First-principles data

Calculations on Sr2YO3 [P-3m1] (ordered, space group P3m1, 17% unlike pairs) with HISS+SOC (remark: doubtful: it includes the strain energy of another functional's geometry) yield an energy relative to the P-3m1 order with 33% unlike pairs of 4.057 meV/atom.
In experiments on NaFeF3 (Cmcm), the volume is 11.95 Å³/atom (300 K, diffraction). Calculations on NaFeF3 [Cmcm] with SevenNet-0 (machine-learned potential) (remark: doubtful: it relaxed to a cell whose proportions differ from the given one's by over 8%) yield a volume of 12.4 Å³ per atom.
With PBEsol, we obtain for LuScCu2O2Se2 [P4mm] (under an applied pressure of 5 GPa) a volume of 14.2 Å³ per atom.
Calculations on Mn3Pb [Pm-3m] with r2SCAN (remark: not the ground state) yield a bulk modulus of 65 GPa.
With r2SCAN+rVV10, we obtain for ReTe2Cl12 [P-1] (+1.2% strain applied along the [001] axis) a longest distance from Re to its first shell of neighbours of 2.362 Å and a mean transverse strain of -0.263 %.
Calculations on Ca4ZnS5 [R-3m] with r2SCAN yield an energy of formation of -2.06 eV per atom.
Calculations on SnTe3 [Cmcm] with LDA (remark: doubtful: it relaxed to a cell whose proportions differ from the given one's by over 8%) yield a volume of 30.4 Å³ per atom.
With PBEsol, we obtain for Ba2AsTaO6 [Fm-3m] a longitudinal speed of sound in a polycrystal of 5.874 km/s, a transverse speed of sound in a polycrystal of 3.215 km/s and an elastic Debye temperature of 442.1 K.
With SevenNet-0 (machine-learned potential), we obtain for RbTlSc2Se4 [P-6m2] (fixed RbTlSc2S4 cell) a bulk modulus of 72 GPa.
Calculations on baddeleyite-type ScOF (under biaxial strain of +2% in the (001) plane, other dimensions fixed) with r2SCAN yield a mean electron mass of 2.77 electron masses.
With r2SCAN, we obtain for Hf3Zr2TiCu6 [Cmm2] a density of 9.633 g/cm³, a mean distance to the nearest neighbour of 2.649 Å, a lattice constant a of 4.586 Å, a lattice constant b of 13.79 Å, a lattice constant c of 6.251 Å and a mean distance from the Cu site to its 14 nearest neighbours of 2.907 Å.
Calculations on MgTaAu6 [P4/mmm] with PET-MAD-S 1.6 (machine-learned potential) yield a volume of 17.7 Å³ per atom.
With HISS, we obtain for ordered Zr0.2Ti0.8Se2 [P-3m1] (remark: doubtful) a calculated band gap of 0.47 eV.
As measured, InAs (F-43m) has a formation enthalpy of -13.5 kcal/mol (298 K). Calculations on InAs [Cmcm] with PET-MAD-S 1.6 (machine-learned potential) (remark: doubtful) yield an energy of formation of -0.13 eV per atom.
Calculations on CrO [P4_2/mmc] with r2SCAN (remark: not the ground state) yield a density of states within about 0.2 eV of the Fermi level of 0.274 states/eV per atom, a mean Fermi velocity of 4.831 10⁵ m/s, a spin polarisation near the Fermi level of -33.22 % and a largest spin moment on one atom of 3.227 μB.
Calculations on PbSnS2 [Amm2] ((001) plane strained biaxially by +1%) with MS0 yield a mean electron mass of 0.22 electron masses.
With r2SCAN, we obtain for Au4AgCuAl2 [R-3m] (+2.25% shear, axes [11-20] and [1-100]) a mean distance to the nearest neighbour of 2.662 Å, a shortest distance from Cu to its first shell of neighbours of 2.618 Å and a longest distance from Cu to its first shell of neighbours of 2.728 Å.
Calculations on ordered Mg0.2Hg0.8S [P3m1] (ordered, space group P3m1, 20% unlike pairs) with SOGGA11-X yield a calculated smallest direct gap of 2.562 eV.
With PBEsol, we obtain for SrNi2P2 [I4/mmm] a density of states within about 0.2 eV of the Fermi level of 0.626 states/eV per atom.
Calculations on TiNb11 [Cmmm] with PBEsol (remark: without LO-TO splitting) yield a top optical phonon of 223 cm⁻¹.
Calculations on In2Al2PAs3 [Cmm2] (-1.5% biaxial strain in the (001) plane) with PBEsol+D3(BJ) yield a volume of 23.7 Å³ per atom.
Calculations on C5H4N2O2 [P21/m] with PBEsol+D3(BJ) (remark: doubtful: it includes the strain energy of another functional's geometry) yield an energy of formation of -0.33 eV per atom.
With SevenNet-l3i5 (machine-learned potential), we obtain for TaNbMn [Imma] a bulk modulus of 211 GPa.
Calculations on C10H22 [P-1] (under an applied pressure of 0.5 GPa) with r2SCAN+D3(BJ) (remark: doubtful) yield a hole mass (harmonic mean over directions) of 2.442 m_e.
Calculations on ordered Ge0.75Si0.25C [P-6m2] (-2% strain applied along the [11-20] axis) with HSE06 yield a calculated band gap of 2.32 eV.
Calculations on TiPt3Cu2 [Cmmm] with r2SCAN yield a density of 15.06 g/cm³, a mean distance to the nearest neighbour of 2.666 Å, a lattice constant a of 3.935 Å, a lattice constant b of 11.79 Å, a lattice constant c of 3.611 Å and a mean distance from the Cu site to its 12 nearest neighbours of 2.708 Å.
With PBEsol, we obtain for Ba2MnZn2As2O2 [I4/mmm] (AFM, alternating (110) planes) a net moment of 0.00 μB per atom.
With SevenNet-l3i5+D3(BJ) (machine-learned potential), we obtain for GaB4As3PSb [P1] ((100) plane strained biaxially by -1%) a volume of 15.0 Å³ per atom.
Calculations on C5FeS5 [C2/c] with HSE12 yield a mean electron mass of 2.85 electron masses.
Calculations on ordered Sn0.25Si0.75BiS [P1] with rev-vdW-DF2 yield a volume of 28.1 Å³ per atom.
With PBEsol, we obtain for Ca2Sc3O6 [C2/m] (remark: without LO-TO splitting) a top optical phonon of 507 cm⁻¹.
With r2SCAN, we obtain for LaAlSe3 [R-3c] (remark: doubtful: the cell is unstable against strain in DFT) an elastic constant C11 of 68.53 GPa, an elastic constant C12 of 112.9 GPa, an elastic constant C13 of 46.46 GPa, an elastic constant C33 of 97.89 GPa and an elastic constant C44 of -6.48 GPa.